DFT results

| compound | symmetry | case | method | average volume per atom [Å^3/atom] | experiment |
|---|---|---|---|---|---|
| orthorhombic Al2PoTe2 | Imm2 | - | HSE06 | 33.4 | - |
| orthorhombic MoRu2Al6 | Fmmm | -1% biaxial strain parallel to (001) | PBEsol | 14.0 | - |
| tetragonal Sr2VInAl2S8 | P-42m | - | LDA | 22.8 | - |
| cubic CoIr3 | Pm-3m | -1.2% biaxial strain parallel to (001) | PET-OMAD-S (machine-learned potential) | 13.0 | - |
| monoclinic BaCaGeS4 | P21/m | -3% axial strain in the [100] direction | r²SCAN | 25.3 | - |
| CuMnO2 | P-1 | -2% uniaxial strain along [100] | PBEsol | 11.1 | unstrained CuMnO2 (C2/m): volume = 11.38 Å³/atom (diffraction) |
| triclinic Ag3AuHg2O8 | P-1 | -2% axial strain in the [100] direction | r²SCAN | 12.9 | - |
| rhombohedral LiRuO3 | R-3 | - | PBEsol | 10.5 | - |
| tetragonal Pd3Ni3GeSi5 | P4mm | -3.6% axial strain in the [110] direction | r²SCAN | 12.8 | - |
| cubic tantalum trialuminide | Fm-3m | - | PBEsol+SOC | 16.1 | TaAl3 (I4/mmm): volume = 15.75 Å³/atom (293 K, diffraction) |
| trigonal InGa2TeSe2 | P3m1 | +2% biaxial strain parallel to (0001) | rev-vdW-DF2 | 29.1 | - |
| cubic Ni3AuS | Pm-3m | - | r²SCAN+rVV10 | 13.7 | - |
| MoP2 | Cmc21 | - | PET-OMat-S (machine-learned potential) | 14.8 | - |
| orthorhombic HfSiGe2 | Amm2 | - | PBEsol | 21.2 | - |
| orthorhombic Al3Sb2Se | Immm | - | SG4 | 21.6 | - |
| monoclinic C6H18Cl4P2Si | P21/c | at p = 0.5 GPa | r²SCAN+D3(BJ) | 10.5 | C6H18Cl4P2Si (P21/c) at ambient pressure: volume = 11.17 Å³/atom (120 K, diffraction) |
| Ba2Cu4Sn3Bi | P-4m2 | - | LDA | 22.6 | - |
| orthorhombic hafnium silicate | Cmmm | +1.2% biaxial strain parallel to (010) | PBEsol | 10.4 | unstrained HfSiO4 (I41/amd): volume = 10.73 Å³/atom (diffraction) |
| orthorhombic Y4IrTe3 | Cmmm | Cmmm-type ordering | PBEsol | 27.4 | - |
| triclinic ordered Cd0.25Hg0.5Zn0.25S | P1 | - | SevenNet-0 (machine-learned potential) | 25.1 | - |
| orthorhombic HfAlGe | Cmcm | +0.75% biaxial strain parallel to (001) | SOGGA | 17.4 | - |
| tetragonal YbPd2Pt | P4/mmm | -1.6% biaxial strain parallel to (001) | LDA+SOC | 15.7 | - |
| monoclinic WPSe5 | C2/c | - | r²SCAN | 25.3 | - |
| orthorhombic V2TiReS8 | Pmm2 | Pmm2 ordering, 57% unlike pairs | r²SCAN+D3(BJ) | 17.6 | - |